DFT results

GaV2 in I4/mmm by PET-OMAD-S (machine-learned potential) -> compression modulus 158 GPa
ordered Mg0.5Cd0.25Zn0.25Te in Cm by MACE-MPA-0+D3(BJ) (machine-learned potential) -> compression modulus 42 GPa
beta-Ga2Se3 by PET-OMAD-S (machine-learned potential) -> compression modulus 31 GPa [experiment: bulk modulus = 51 GPa (powder, high-pressure X-ray diffraction)]
SnHf4C2Se in P-6m2 by DFT-PBEsol -> compression modulus 157 GPa